formula & symmetry & system & functional & remark & result & lab value \\
\hline
MnP-type ZrTe & - & - & PBE & - & cell parameter a 7.411 Å; b 3.784 Å; c 7.004 Å; D$_{calc}$ 7.399 g/cm^3; avg. NN distance r$_{NN}$ 2.880 Å; min. internuclear distance 2.880 Å & a = 7.391, b = 3.772, c = 6.943 Å (293 K, diffraction, on the paper's own axes) \\
hexagonal WC & - & tantalum-for-tungsten substitution ($\mathrm{Ta_{W}}$), 1 in 18 & PBEsol & - & cell parameter a 2.904 Å; c 2.832 Å; mean dopant–neighbour distance over the 6 closest atoms 2.223 Å; relative change in mean atomic volume 0.521 % & - \\
FeSe & P4/nmm & under -1.5% of biaxial strain in the (001) plane & rev-vdW-DF2 & doubtful & cell parameter a 3.588 Å; c 5.549 Å & unstrained FeSe (alpha, PbO (B10) type, P4/nmm): a = 3.773, c = 5.529 Å (X-ray diffraction) \\
Zr$_{2}$SrBaO$_{6}$ & Imm2 & - & r²SCAN & - & cell parameter a 5.893 Å; b 8.291 Å; c 5.906 Å & - \\
Li2PdO2 & Immm & N substituting for O, 4.17% N & PBE & - & cell parameter a 3.024 Å; b 3.799 Å; c 9.287 Å; mean dopant–neighbour distance over the 6 closest atoms 2.059 Å; relative change in mean atomic volume 0.362 % & - \\
ordered Ge$_{0.4}$Si$_{0.6}$ & P$\bar{1}$ & aluminum-for-silicon substitution ($\mathrm{Al_{Si}}$) (next to 3 Ge and 1 Si), 1 in 18 & PBEsol & - & cell parameter a 3.914 Å; b 5.546 Å; c 10.38 Å; mean dopant–neighbour distance over the 4 closest atoms 2.443 Å; relative change in mean atomic volume 0.682 % & - \\
ordered W$_{0.75}$Mo$_{0.25}$Si$_{2}$ & Cmmm & - & r²SCAN & - & cell parameter a 4.540 Å; b 7.808 Å; c 9.085 Å & - \\
In$_{2}$Zn$_{2}$S$_{5}$ & P6$_{3}$mc & - & PBE+D3(BJ) & - & cell parameter a 3.872 Å; c 30.25 Å; D$_{calc}$ 4.403 g/cm^3; avg. NN distance r$_{NN}$ 2.387 Å; average spacing between neighboring layers 15.12 Å & a = 3.85, c = 30.85 Å (IIa, 300 K) \\